* B5CdK3O10 (P21/c), using the r²SCAN-relaxed structure: DD-RSH-CAM with r2SCAN's spin-orbit coupling calculated electronic band gap 8.5 eV
* kotoite (B2Mg3O6): HSEsol calculated electronic band gap 7.3 eV
* rhombohedral Bi2Te3 (R-3m), cell and ions relaxed in r2SCAN+rVV10: QSGW calculated electronic band gap 0.9 eV; vs expt.: band gap 0.15 eV (rhombohedral tetradymite, spectroscopy)
* zinc-blende InP, cell and ions relaxed in r2SCAN+rVV10: GLLB-SC calculated electronic band gap 1.4 eV; vs expt.: band gap 1.35 eV (sphalerite, at Γ)
* rutile SnO2 (P42/mnm), on the r2SCAN structure: r2SCANh calculated electronic band gap 2.6 eV; vs expt.: optical gap 3.63 eV (powder, diffuse reflectance)
* Cs2Hg3S4 (Ibam), cell and ions relaxed in r2SCAN+rVV10: GLLB-SC calculated electronic band gap 3.6 eV; vs expt.: band gap 2.81 eV (direct)
* CsLu7S11 (Cmce): HSE06+D3 calculated electronic band gap 2.7 eV
* diaspore (AlO(OH)) (Pnma): r2SCAN+D3 calculated electronic band gap 6.7 eV
* 1T-ZrS2 (P-3m1), on the r2SCAN+rVV10 structure: QSGW with the vertex calculated electronic band gap 1.9 eV; vs expt.: band gap 1.7 eV (1T)
* Li2O3Si (Cmc21): r2SCAN+D4 calculated electronic band gap 6.1 eV
* Ba3P3O10Cl (Pca21): PBE0 calculated electronic band gap 7.8 eV
* cubic perovskite BaO3Zr, using the r²SCAN-relaxed structure: r2SCAN0 calculated electronic band gap 5.8 eV; vs expt.: band gap 5.0 eV (perovskite, powder, optical spectroscopy)
* orthorhombic I (Cmce): PBE0 calculated electronic band gap 2.8 eV; vs expt.: band gap 1.35 eV (electrical and photoconductivity measurements)
* La2Ti2O7 (P21): HSE06+D3 calculated electronic band gap 4.5 eV; vs expt.: band gap 3.8 eV (monoclinic perovskite)
* corundum-type O3Ti2: LDA calculated electronic band gap 0.0 eV; vs expt.: band gap 0.1 eV (corundum, earlier experiment)
* NaCl-type NNd: HSE06 (remark: 4f levels left out) calculated electronic band gap 0.6 eV
* Bi2Pb3S6 (Cmcm): r2SCAN, corrected for spin-orbit coupling calculated electronic band gap 0.3 eV
* Cu2S4SnTl2 (Ibam): HSEsol calculated electronic band gap 1.0 eV; vs expt.: band gap 1.4 eV (powder)
* Zn3In2S6 (P3m1): HSEsol calculated electronic band gap 0.9 eV; vs expt.: band gap 2.74 eV (powder, diffuse reflectance)
* olivine-type GeMg2Se4: r2SCAN-L calculated electronic band gap 1.6 eV; vs expt.: band gap 2.02 eV (orthorhombic, single crystal)
* B1 CrN, using the r²SCAN-relaxed structure: PBEsol with its own U and V calculated electronic band gap 1.1 eV
* Cl3Y (C2/m): revTPSS calculated electronic band gap 5.3 eV
* rutile F2Zn: HSE06+D3 calculated electronic band gap 6.2 eV; vs expt.: band gap 7.0 eV
* Rb4Ge(P2Se6)2 (Pca21), on the r2SCAN+rVV10 structure: G0W0@r2SCAN, plus r2SCAN's shift by spin-orbit coupling calculated electronic band gap 2.8 eV; vs expt.: Rb4Ge(P2Se6)2 (orthorhombic): band gap 2.0 eV
* ilmenite NiTiO3 (R-3), on the r2SCAN+U structure: G0W0@r2SCAN with spin-orbit coupling calculated electronic band gap 3.7 eV
* spinel CdFe2O4 (Fd-3m), on the r2SCAN+U structure: CAM-B3LYP calculated electronic band gap 6.5 eV; vs expt.: band gap 2.3 eV (n-type electrode)
* Yb2CdS4 (Fd-3m): B3LYP calculated electronic band gap 1.7 eV; vs expt.: band gap 2.4 eV (powder, 300 K, optical)
* B3 BeS: HSEsol calculated electronic band gap 3.9 eV; vs expt.: band gap 5.5 eV
* orthorhombic Ca2Ge, using the r²SCAN-relaxed structure: an optimally tuned hybrid with spin-orbit coupling calculated electronic band gap 0.7 eV
* LiH (Fm-3m): BEEF-vdW calculated electronic band gap 3.5 eV
* GaKSe4Sn (I222), cell and ions relaxed in r2SCAN+rVV10: CAM-B3LYP calculated electronic band gap 5.2 eV; vs expt.: GaKSe4Sn (γ, cubic, Pa-3): band gap 2.1 eV
* LiOH (P4/nmm): r2SCAN0 calculated electronic band gap 7.2 eV